When B4P2AsSb in Pmm2 (uniaxially strained by +1% along [001]) is calculated with MACE-MPA-0 (machine-learned potential), the volume is 13.8 Å3/atom.

We ran PET-OMat-S (machine-learned potential) on AlBi2FeO6 in R3 and found that its volume is 12.1 Å3/atom.

We ran GGA-PBE on Ba2PbHf3O9 in P4/mmm and found that its volume is 14.6 Å3/atom.

We ran GGA-PBEsol on GaB2N3 in Imm2 (+0.8% (001) biaxial strain) and found that its volume is 7.5 Å3/atom.

We ran Tersoff (force field) on zincblende Si0.5Ge0.5 (-1.5% (001) biaxial strain) and found that its volume is 20.9 Å3/atom.

When Ge7C in Amm2 is calculated with MACE-MPA-0 (machine-learned potential), the volume is 20.2 Å3/atom.

We ran DFT-LDA on MgPb3O4 in P4mm and found that its volume is 17.5 Å3/atom.

Experiment gives unstrained AlCu (C2/m) a volume of 14.03 Å³/atom (diffraction). We ran EAM (force field) on AlCu in R-3m (+1% uniaxial strain along [0001]) and found that its volume is 13.1 Å3/atom.

When ordered In0.5Al0.5P in F-43m is calculated with GGA-PBE, the volume is 23.5 Å3/atom.

When ordered Sn0.2Si0.8C in P3m1 (uniaxially strained by -1% along [0001]) is calculated with GGA-PBEsol, the volume is 11.3 Å3/atom.

When tetragonal Ruddlesden-Popper Sr3Hf2O7 in I4/mmm is calculated with SevenNet-l3i5 (machine-learned potential), the volume is 15.0 Å3/atom.

When ordered Mg0.5Cd0.5Sn2O3 in P3m1 is calculated with CHGNet 0.3.0 (machine-learned potential), the volume is 18.3 Å3/atom.

We ran rSCAN on V3Re in P4/mmm and found that its volume is 13.5 Å3/atom.

We ran Stillinger-Weber (force field) on Cd5S4Se in Imm2 and found that its volume is 25.4 Å3/atom.

We ran r²SCAN+D3(BJ) on ZrBr4 in P2/c (-3% biaxial strain in the (001) plane) and found that its volume is 31.4 Å3/atom.

When ordered NbAs0.5P1.5 in Cm (uniaxially strained by -1.5% along [001]) is calculated with MACE-MPA-0 (machine-learned potential), the volume is 16.4 Å3/atom.